Calculations on BaHfSi3O9 (P-6c2) (+1.6% biaxial strain in the (0001) plane, other dimensions held) with DFT (r2SCAN) yield an electron effective mass of 0.65 electron masses.

Calculations on W2IrNi (Pmm2) (on the lattice of W2IrPt) with DFT-PBE yield a calculated band gap of 0.00 eV.

With DFT (LDA), we obtain for CuAu-ordered InGaP2 (P-4m2) (-2% biaxial strain in the (001) plane) a volume of 21.5 Å³ per atom.

Calculations on ThC (Fm-3m) (on the lattice of ThN) with DFT-PBEsol yield an elastic constant C44 of 70.54 GPa, a Poisson's ratio (Hill average) of 0.314, a longitudinal speed of sound in a polycrystal of 4.963 km/s, a transverse speed of sound in a polycrystal of 2.587 km/s and an elastic Debye temperature of 336.2 K. In experiments on unstrained ThC (Fm-3m), the Debye temperature is 262 K (calorimetric, heat capacity).

With r2SCAN+rVV10, we obtain for SrAg4CaO4 (C2) (remark: doubtful) a hole mass (harmonic mean over directions) of 1.915 m_e.

With TPSS, we obtain for an isolated sheet of As2S3 (on the lattice of As2Se3) an electron affinity of 4.86 eV.

Calculations on HAlO2 (Pmn21) (at 10 GPa) with PBE+D3 yield a volume of 6.7 Å³ per atom. As measured, HAlO2 (Pmn21) at ambient pressure has a volume of 7.05 Å³/atom (diffraction).

With DFT-PBE, we obtain for CsPbBr3 (I4/mcm) a calculated smallest direct gap of 1.944 eV.

Calculations on MgAl2SnO6 (R32) with MACE-MPA-0 (machine-learned potential) yield a volume of 9.9 Å³ per atom.

With DFT-PBEsol, we obtain for Be2LiZnAl2 (Pm) (on the lattice of Be2CuZnAl2) a density of states within about 0.4 eV of the Fermi level of 0.264 states/eV per atom.

Calculations on InBNAs (R3m) with DFT (LDA) yield a density of states within about 0.2 eV of the Fermi level of 0.031 states/eV per atom.

Calculations on BaMnSb2 (I4/mmm) (+0.5% uniaxial strain along [110]) with DFT-PBEsol yield a mean transverse strain of -0.140 %.